Simulation summary

compound; symmetry; case; functional; remark; result; observed
GaInB₂As₄; Cm; under 10 GPa; DFT (r2SCAN); -; "unit-cell edge length a 12.00 Å; unit-cell parameter b 3.589 Å; c-axis lattice parameter 6.518 Å; volumetric mass density 6.059 g/cm^3; average nearest-neighbour interatomic distance 2.144 Å; shortest Ga–X distance (X in the first shell) 2.357 Å"; -
YTiNO2; I212121; -; AM05; -; calculated bandgap energy 1.4 eV; -
BaSrMg₂In₆ intermetallic; C222; -4.5% biaxial strain parallel to (001); hybrid DFT (HSE06); -; calculated bandgap energy 0.0 eV; -
antiperovskite Ba3SnO; Pm-3m; +3.6% biaxial strain in the (110) plane; DFT-PBEsol; -; volume 33 Å³/atom; unstrained Ba3SnO (Pm-3m): volume = 32.34 Å³/atom (diffraction)
C7H10O5; P21; at 0.5 GPa; r²SCAN+D3(BJ); without LO-TO splitting; highest phonon wavenumber at q = 0 (without LO–TO splitting) 3316 cm^-1; -
In₂K₂IBr₅; P1; -; MN15-L; -; calculated bandgap energy 1.2 eV; -
Co₂Ni₇ intermetallic; P-31m; -; LDA+SOC; -; total magnetic moment per atom 0.8 Bohr magnetons per atom; -
Pb₂H₃Cl; P-3m1; -; DFT (LDA); -; volume 16 Å³/atom; -
Ba₂PdAu₃Ga₄ intermetallic; P-4m2; -; r²SCAN+SOC; -; volume 22 Å³/atom; -
Ga2NSb; P3m1; -; DFT (LDA); -; calculated bandgap energy 0.0 eV; -
arsenic; P4₂/mnm; -; DFT (LDA); -; volume 19 Å³/atom; As (R-3m): volume = 21.30 Å³/atom (4 K, diffraction)
Au₃In₂ intermetallic; P-3m1; +0.8% biaxial strain parallel to (10-10); DFT (r2SCAN); -; "density of states N(E) averaged over approximately EF ± 0.2 eV 0.263 states/eV per atom; energy difference ΔE with respect to the unstrained lattice -0.222 meV per atom; average in-plane normal stress (+ tensile, − compressive) -0.017 GPa"; -
VNi2Al; P4/mmm; +2% biaxial strain in the (001) plane; vdW-DF-cx; -; lowest optical phonon frequency at Γ (imaginary shown as negative) 167.5 cm^-1; -
barium fluosilicate; R-3; -; DFT (LDA); -; volume 13 Å³/atom; BaSiF6 (R-3m): volume = 13.08 Å³/atom (diffraction)
UIr; P21/c; +3% uniaxial strain along [010]; DFT-PBEsol; -; "largest U–ligand distance in the first coordination shell 3.041 Å; average transverse strain -0.957 %"; -
vanadium silicide (V₅Si); Cmmm; -2% biaxial strain parallel to (001); PET-MAD-S 1.6 (machine-learned potential); -; "energy difference ΔE with respect to the unstrained lattice 11.56 meV per atom; average in-plane normal stress (+ tensile, − compressive) -7.187 GPa"; -